{"formula": "TiCo", "sg": "Pm-3m", "case": "-2% biaxial strain in the (110) plane", "xc": "MEAM (force field)", "volume [Å³ per atom]": 12}
{"formula": "monoclinic SnZrBr6", "sg": "C2/m", "xc": "rev-vdW-DF2", "bulk modulus [GPa]": 18}
{"formula": "Cu3Ag2In", "sg": "C2", "xc": "GGA-PBEsol", "mean distance from the Cu site to its 12 nearest neighbours [Å]": 2.771}
{"formula": "hexagonal HfNiGa", "sg": "P-62m", "case": "+3% [0001] uniaxial strain", "xc": "WC", "density of states within about 0.2 eV of the Fermi level [states/eV per atom]": 0.425}
{"formula": "quartz (SiO2)", "sg": "P3221", "xc": "HSE", "theoretical smallest direct gap [eV]": 8.033, "median energy of the optical transitions [eV]": 15.87, "measured": "SiO2 (P42/mnm): optical gap = 8.75 eV (single crystal, 290 K, optical absorption threshold)"}
{"formula": "MnFe5Al6", "sg": "P4/mmm", "case": "+2.25% shear strain between [110] and [001]", "xc": "PBEsol+DMFT", "largest lasting moment of a d shell in the paramagnet [μB]": 2.106, "largest instantaneous moment of a d shell [μB]": 2.639}
{"formula": "orthorhombic Y3NbO7", "sg": "Pnma", "xc": "HSE", "theoretical smallest direct gap [eV]": 4.533}
{"formula": "hexagonal PuAu5", "sg": "P6/mmm", "xc": "PET-OMat-S (machine-learned potential)", "formation energy [eV per atom]": -0.3}
{"formula": "monoclinic AuCl3", "sg": "P21/c", "case": "under biaxial strain of +1.5% in the (001) plane", "xc": "r2SCAN+D3(BJ)", "remark": "doubtful: two programs disagree under rev-vdW-DF2", "lattice constant b [Å]": 11.10, "measured": "AuCl3 (P21/c): a = 6.57, b = 11.04, c = 6.44 Å (X-ray cell quoted from Acta Cryst. 11, on the paper's own axes)"}
{"formula": "SrNa2S2", "sg": "I4/mmm", "xc": "HSE", "theoretical band gap [eV]": 3.3}
{"formula": "monoclinic ordered FeSi0.5Ge0.5", "sg": "P21", "xc": "PET-OMat-S (machine-learned potential)", "volume [Å³ per atom]": 12}
{"formula": "tetragonal VNi3Se4", "sg": "P-42m", "case": "under biaxial strain of +2% in the (001) plane", "xc": "HSEsol", "density of states within about 0.2 eV of the Fermi level [states/eV per atom]": 0.729, "energy relative to the unstrained cell [meV/atom]": 3.936, "mean in-plane stress, positive in tension [GPa]": 1.567}
{"formula": "orthorhombic Cu3AgO4", "sg": "Pmmm", "xc": "GGA-PBEsol", "volume [Å³ per atom]": 11}
{"formula": "monoclinic FeCl2", "sg": "P21", "xc": "rVV10", "remark": "not the ground state", "mean distance from the Fe site to its 4 nearest neighbours [Å]": 2.474}
{"formula": "rhombohedral V4TiC5", "sg": "R-3m", "case": "under biaxial strain of -2% in the (0001) plane", "xc": "HSE", "density of states within about 0.2 eV of the Fermi level [states/eV per atom]": 0.248, "energy relative to the unstrained cell [meV/atom]": 17.33, "mean in-plane stress, positive in tension [GPa]": -15.94}
{"formula": "MnFeNi6", "sg": "P4/mmm", "case": "+1.2% shear strain between [110] and [001]", "xc": "GGA-PBEsol", "mean distance to the nearest neighbour [Å]": 2.454, "shortest distance from Ni to its first shell of neighbours [Å]": 2.439, "longest distance from Ni to its first shell of neighbours [Å]": 2.515}
{"formula": "monoclinic La3Zn2Hg4", "sg": "C2/m", "xc": "SevenNet-0 (machine-learned potential)", "remark": "without LO-TO splitting", "highest zone-center phonon [cm⁻¹]": 127}
{"formula": "hexagonal FeCoSi", "sg": "P63/mmc", "xc": "LDA (VWN)", "magnetic moment [μB per atom]": 0.6}
{"formula": "anti-CdCl2-type Cs2O", "sg": "R-3m", "case": "biaxially strained by +3% in the (0001) plane, cell otherwise fixed", "xc": "GGA-PBEsol", "theoretical smallest direct gap [eV]": 1.358, "measured": "unstrained Cs2O (R-3m): smallest direct gap = 2.2 eV (powder, 4.2 K, optical absorption)"}
{"formula": "tetragonal ordered Ge0.125Si0.875", "sg": "P-4m2", "xc": "r²SCAN", "shear modulus (Hill average) [GPa]": 67.82, "Young's modulus (Hill average) [GPa]": 164.0, "elastic constant C11 [GPa]": 192.9, "elastic constant C12 [GPa]": 30.58, "elastic constant C13 [GPa]": 59.23}
{"formula": "CoPd3Ni3", "sg": "R3m", "xc": "EAM (force field)", "shear modulus (Hill average) [GPa]": 52.29, "Young's modulus (Hill average) [GPa]": 141.2, "elastic constant C11 [GPa]": 245.0, "elastic constant C12 [GPa]": 122.4, "elastic constant C13 [GPa]": 104.0, "elastic constant C33 [GPa]": 259.1}
{"formula": "orthorhombic ScGa2YN4", "sg": "Pmm2", "xc": "r²SCAN", "theoretical band gap [eV]": 1.6}
{"formula": "rhombohedral GaAl4PAs4", "sg": "R3m", "case": "shear strain of +3.38% between the [1-100] and [11-20] directions", "xc": "SCAN", "theoretical smallest direct gap [eV]": 1.564}
{"formula": "orthorhombic ZrNiAs", "sg": "Cmcm", "xc": "TASK", "density of states within about 0.2 eV of the Fermi level [states/eV per atom]": 0.664}
{"formula": "orthorhombic Sc2TaNbO8", "sg": "Pnc2", "xc": "HSE", "theoretical band gap [eV]": 4.5}
{"formula": "ZrSi3", "sg": "Pm-3m", "xc": "r²SCAN", "formation energy [eV per atom]": 0.0}
{"formula": "hexagonal Ru7Ir", "sg": "P-6m2", "xc": "MACE-MPA-0 (machine-learned potential)", "lowest optical phonon at the zone centre (negative if imaginary) [cm⁻¹]": 66.05}
{"formula": "orthorhombic TaFeP", "sg": "Pnma", "xc": "PBEsol+DMFT", "largest lasting moment of a d shell in the paramagnet [μB]": 0.096, "largest instantaneous moment of a d shell [μB]": 1.659, "mass enhancement of the quasiparticles": 1.204}
{"formula": "tetragonal HgPbS2", "sg": "P-4m2", "xc": "AK13", "mean electronic relative permittivity": 6.172, "long-wavelength refractive index (mean over directions)": 2.484}
{"formula": "2H-CuAlO2", "sg": "P63/mmc", "xc": "GW (G₀W₀@PBEsol)", "theoretical smallest direct gap [eV]": 3.157}
{"formula": "rhombohedral Pb3SnMgTe5", "sg": "R3m", "case": "-2% [11-20] uniaxial strain", "xc": "HSE", "theoretical smallest direct gap [eV]": 0.997}
{"formula": "Y6Sc2CN", "sg": "P4/mmm", "case": "on the lattice of Y6Ga2CN", "xc": "LAK", "density of states within about 0.2 eV of the Fermi level [states/eV per atom]": 1.200}